According to hybrid DFT (HSE06), substitutional Mo on the Ag site (Mo_Ag) in AgAlO2 in P63/mmc (1 out of 8) has a calculated largest energy gap near the Fermi level of 0.658 eV, a calculated HOMO-LUMO gap of 0.658 eV and a total spin moment per cell of 5 μ_B. In experiments on undoped AgAlO2 (Pna21), the band gap is 2.83 eV.
According to SCAN, N substituting for P in CdSiP2 in I-42d (1 in 16) has a calculated largest energy gap near the Fermi level of 1.351 eV and a calculated HOMO-LUMO gap of 1.351 eV. As measured, undoped CdSiP2 (I-42d) has a band gap of 2.2 eV.
According to DD-RSH-CAM, substitutional Hg on the Zn site (Hg_Zn) (site 1 of 3) in MgCd2Zn3S6 in Cm (1 out of 9) has a calculated largest energy gap near the Fermi level of 3.403 eV and a calculated HOMO-LUMO gap of 3.403 eV.
At the DFT (r2SCAN) level, a neutral Ga vacancy (site 1 of 4) in Ga4Al4P7As in R3m (48-atom cell) shows a calculated largest energy gap near the Fermi level of 0.962 eV and a calculated HOMO-LUMO gap of 0.000 eV.
According to HISS, substitutional Mn on the Si site (Mn_Si) (site 1 of 2) in alpha-Si3N4 in P31c (1 out of 24) has a calculated largest energy gap near the Fermi level of 2.577 eV, a calculated HOMO-LUMO gap of 2.577 eV, a total spin moment per cell of 3 μ_B and a largest atomic spin magnetic moment of 2.684 μ_B. In the lab, undoped Si3N4 (P31c) shows an optical gap of 5.6 eV (powder, diffuse reflectance edge).
At the hybrid DFT (HSE06) level, P substituting for As in half-Heusler TiIrAs in F-43m (1 in 16) shows a calculated largest energy gap near the Fermi level of 1.584 eV and a calculated HOMO-LUMO gap of 1.584 eV.
According to hybrid DFT (HSE06), a neutral missing Ag atom (v_Ag) in SrAg2S2 in I41/amd (30-atom simulation cell) has a calculated largest energy gap near the Fermi level of 2.500 eV and a calculated HOMO-LUMO gap of 0.000 eV.
At the hybrid DFT (HSE06) level, V3SnO8 in P1 shows a calculated largest energy gap near the Fermi level of 2.004 eV, a calculated HOMO-LUMO gap of 2.004 eV and a largest atomic spin magnetic moment of 0.882 μ_B.
According to r²SCAN+rVV10, Sr4TiCoO8 in Cmmm has a calculated largest energy gap near the Fermi level of 0.538 eV and a calculated HOMO-LUMO gap of 0.538 eV.
According to DFT (r2SCAN), substitutional Au on the Y site (Au_Y) (site 2 of 4) in Ba3Y4O9 in R3 (1 out of 8) (remark: doubtful: the cell's symmetry or starting geometry may have kept it from a lower structure) has a calculated largest energy gap near the Fermi level of 2.082 eV and a calculated HOMO-LUMO gap of 0.867 eV. Measurements on undoped Ba3Y4O9 (R3) find a band gap of 5.59 eV (powder, diffuse reflectance).
At the hybrid DFT (HSE06) level, substitutional Zn on the Cd site (Zn_Cd) (site 3 of 3) in PbCdS2 in P1 (1 out of 6) shows a calculated largest energy gap near the Fermi level of 1.575 eV and a calculated HOMO-LUMO gap of 1.575 eV.
According to DFT (PBEsol), substitutional S on the Te site (S_Te) in BeTe in P42/mnm (1 out of 16) has a calculated largest energy gap near the Fermi level of 1.794 eV and a calculated HOMO-LUMO gap of 1.794 eV. When undoped BeTe (F-43m) is measured, the band gap is 2.8 eV.
At the WC level, Ti substituting for Pt in a sheet of PtTe2 (1 in 12) shows a calculated largest energy gap near the Fermi level of 0.441 eV and a calculated HOMO-LUMO gap of 0.441 eV.
According to N12, a neutral Te vacancy (site 3 of 4) in Zn2STe in P3m1 (48-atom cell) has a calculated largest energy gap near the Fermi level of 0.489 eV and a calculated HOMO-LUMO gap of 0.489 eV. As measured, undoped ZnS0.5Te0.5 (alloy) has a band gap of 2.36 eV.
At the SCAN0 level, Bi2Si3O9 in P63/m shows a calculated largest energy gap near the Fermi level of 5.852 eV and a calculated HOMO-LUMO gap of 5.852 eV.
According to M06-SX, substitutional Ga on the Pb site (Ga_Pb) in alpha-PbO2 (1 out of 8) has a calculated largest energy gap near the Fermi level of 0.961 eV, a calculated HOMO-LUMO gap of 0.961 eV, a total spin moment per cell of 1 μ_B and a largest atomic spin magnetic moment of 0.470 μ_B. Experiment gives undoped PbO2 (β, P42/mnm) an optical gap of 1.7 eV.
According to hybrid DFT (HSE06), CdInGaSe2Te2 in C2 has a calculated largest energy gap near the Fermi level of 1.765 eV and a calculated HOMO-LUMO gap of 1.765 eV.
At the HSE06+D3(BJ) level, B3N2As in R32 shows a calculated largest energy gap near the Fermi level of 1.908 eV and a calculated HOMO-LUMO gap of 1.908 eV.
According to DFT (r2SCAN), a neutral missing Cd atom (v_Cd) (site 1 of 2) in NaCdSbS3 in C2/c (24-atom simulation cell) has a calculated largest energy gap near the Fermi level of 1.414 eV and a calculated HOMO-LUMO gap of 0.000 eV.
At the hybrid DFT (HSE06) level, Rh substituting for Al (4-fold site) in Ca2Al2O5 in Ima2 (1 in 8) (remark: doubtful) shows a calculated largest energy gap near the Fermi level of 2.042 eV.
According to r²SCAN+D3(BJ)-ATM, substitutional Ge on the C site (Ge_C) (site 1 of 4) in ordered Sn0.125Si0.875C in C2 (1 out of 24) (remark: doubtful: the cell isn't fully relaxed) has a calculated largest energy gap near the Fermi level of 1.183 eV and a calculated HOMO-LUMO gap of 1.183 eV.
According to B3LYP, substitutional Ca on the Ga site (Ca_Ga) in Ga2S2Te in I41md (x_Ca = 25%) (remark: doubtful) has a calculated largest energy gap near the Fermi level of 1.375 eV.
At the r²SCAN+rVV10 level, 1T-HfSe2 in P-3m1 shows a calculated largest energy gap near the Fermi level of 0.789 eV and a calculated HOMO-LUMO gap of 0.789 eV. Measurements on it find a band gap of 1.1 eV.
At the TPSSh level, Ag2ZnSiO4 in Pc shows a calculated largest energy gap near the Fermi level of 1.511 eV and a calculated HOMO-LUMO gap of 1.511 eV.
At the DFT (PBEsol) level, substitutional Cd on the Al site (Cd_Al) in ordered In0.5Al0.5P0.5As0.5 in P-4m2 (x_Cd = 25%) shows a calculated largest energy gap near the Fermi level of 0.748 eV and a calculated HOMO-LUMO gap of 0.000 eV.
According to GW (G0W0@r²SCAN), BiSF in Pnma has a calculated largest energy gap near the Fermi level of 2.770 eV and a calculated HOMO-LUMO gap of 2.770 eV.
At the evGW0@PBEsol level, CaAgAsO4 in I-4 shows a calculated largest energy gap near the Fermi level of 4.073 eV and a calculated HOMO-LUMO gap of 4.073 eV.
At the RS-DDH level, CaTeO4 in P2/c shows a calculated largest energy gap near the Fermi level of 4.776 eV and a calculated HOMO-LUMO gap of 4.776 eV.
According to hybrid DFT (HSE06), neutral antisite Rh on the Cd sublattice (Rh_Cd) in spinel CdRh2O4 (28-atom simulation cell) has a calculated largest energy gap near the Fermi level of 2.064 eV, a calculated HOMO-LUMO gap of 2.064 eV, a total spin moment per cell of 3 μ_B and a largest atomic spin magnetic moment of 1.871 μ_B.
According to SOGGA, a neutral missing O atom (v_O) (site 2 of 3) in Rb4K2Fe2O5 in Cm (26-atom simulation cell) (remark: doubtful) has a calculated largest energy gap near the Fermi level of 0.873 eV.
At the hybrid DFT (HSE06) level, neutral antisite Ge on the Sn sublattice (Ge_Sn) (2-fold site) in ordered Sn0.5Ge0.5S0.25Te0.75 in Pm (32-atom simulation cell) shows a calculated largest energy gap near the Fermi level of 0.837 eV and a calculated HOMO-LUMO gap of 0.837 eV.
At the DFT (PBEsol) level, substitutional Ir on the Ni site (Ir_Ni) in BaNiO2 in Cmcm (x_Ir = 25%) shows a calculated largest energy gap near the Fermi level of 0.234 eV and a calculated HOMO-LUMO gap of 0.000 eV.